[DFT-PBEsol] InAl5N6 (space group P3m1): volume per atom = 11 A^3/atom
[SOGGA11] 9R-barium ruthenium trioxide (space group #166), uniaxial strain ∥ [0001]: +0.8%: volume per atom = 14 A^3/atom; vs experiment: unstrained BaRuO3 (R-3m): volume = 13.78 Å³/atom (diffraction)
[DFT-r2SCAN] InGa3Sb3As (space group Pmm2), -0.75% uniaxial strain along [100]: volume per atom = 29 A^3/atom
[revTPSS] ZnRh₂Ta (space group #139): volume per atom = 14 A^3/atom
[DFT-r2SCAN] V2Ag3Zn (space group P4/mmm) (remark: not the ground state; doubtful): volume per atom = 15 A^3/atom
[DFT-HSE06] ZnLa₃N (space group #123): volume per atom = 25 A^3/atom
[DFT-PBEsol] InNi2Ga (space group P4/mmm): volume per atom = 13 A^3/atom
[SevenNet-0 (machine-learned potential)] Pb3PO4F3 (space group P1): volume per atom = 20 A^3/atom